{"formula": "rhombohedral KNaNb2O6", "sg": "R3m, rhombohedral", "experiment": "KNaNb2O6 (alloy, Amm2): electronic permittivity 4.8 (99% dense, 295 K, oscillator fit to infrared reflectivity and THz spectra); Na0.5K0.5NbO3 (alloy, Amm2): refractive index 2.247 (film, at 670 nm, in the basal plane, 298 K, waveguide refractometry)", "xc": "DFT (r2SCAN)", "mean clamped-ion dielectric constant": 4.827, "polarization-averaged long-wavelength refractive index": 2.197, "birefringence (ne − no)": -0.094}